Simulation summary

[HISS] ordered Ge0.25Si0.75 in P2/m, No. 10, biaxially strained by -1.5% in the (010) plane: calculated min. direct gap = 0.845 eV, E_strain = 6.931 meV per atom, half-trace of the in-plane stress tensor (compression negative) = -3.700 GPa
[HSE06] ordered Si0.5Ge0.5O2 in P1, No. 1, biaxially strained by +1% in the (100) plane: calculated min. direct gap = 6.427 eV
[DD-RSH-CAM] yttrium scandium indium nitride (YSc2InN4) in I4/mmm, No. 139, uniaxial [110] strain of +2%: calculated min. direct gap = 1.798 eV
[rMGGAC] CrVO4-type GaPO4 in Cmcm: calculated min. direct gap = 4.935 eV [experimental value: GaPO4 (P3121): band gap = 7.1 eV]
[GW (G0W0 from r2SCAN)] calcium lead sulfide (CaPbS2) in C2/m, No. 12: calculated min. direct gap = 2.750 eV
[GW (G0W0 from r2SCAN)] ZnAlAsSe in R3m, No. 160, -1.5% equibiaxial strain in (0001), other strain components zero: calculated min. direct gap = 2.798 eV
[HSE06] Sc2O2Se in P-3m1, No. 164: calculated min. direct gap = 2.937 eV
[r2SCAN0] RbClF2 in C2/m, No. 12: calculated min. direct gap = 6.716 eV
[LDA] rubidium lithium telluride (RbLiTe) in P4/nmm, No. 129: calculated min. direct gap = 2.036 eV
[PBEsol] YLuSi2O7 in C2: calculated min. direct gap = 4.735 eV
[TASK] stannite Cu2CdSnTe4: calculated min. direct gap = 0.423 eV
[PBE0] AgAlCl4 in I-4: calculated min. direct gap = 6.233 eV